Computed values

Compound  Space group  Functional  Result  experiment
orthorhombic FeSi2  -  AM05  calculated band gap Eg 0.76 eV  band gap = 0.83 eV (β, single crystal, indirect, p-type, extrapolated to 0 K, exciton binding energy of 12.6 meV assumed, optical absorption)
ferroelectric P2S6Sn2  -  HSE06+D3  enthalpy of formation -0.43 eV atom⁻¹  -
2H-S2Sn  P-3m1  r²SCANh  top Γ-point phonon frequency ν_max with the long-range dipole-dipole (LO-TO) correction 364 1/cm  -
β-AgI  -  HSE06, corrected for spin-orbit coupling  calculated band gap Eg 2.26 eV  band gap = 2.8 eV
CrCs2O4  Pnma  LAK  a 8.423 angstrom; length of lattice vector b 6.298 angstrom; unit-cell parameter c 11.239 angstrom  a = 8.363, b = 6.226, c = 11.135 Å (diffraction, on the paper's own axes)
Nb4AlC3  P63/mmc  AM05  elastic stiffness c33 365 GPa; elastic stiffness c44 173 GPa; elastic stiffness c66 161 GPa  -
Pb2Pd  I4/mcm  r²SCAN+rVV10, corrected for spin-orbit coupling  enthalpy of formation -0.20 eV atom⁻¹  -
GaF3  R-3c  GGA-PBE  cell volume per atom 12.5 A^3/atom  volume = 11.77 Å³/atom (293 K, diffraction)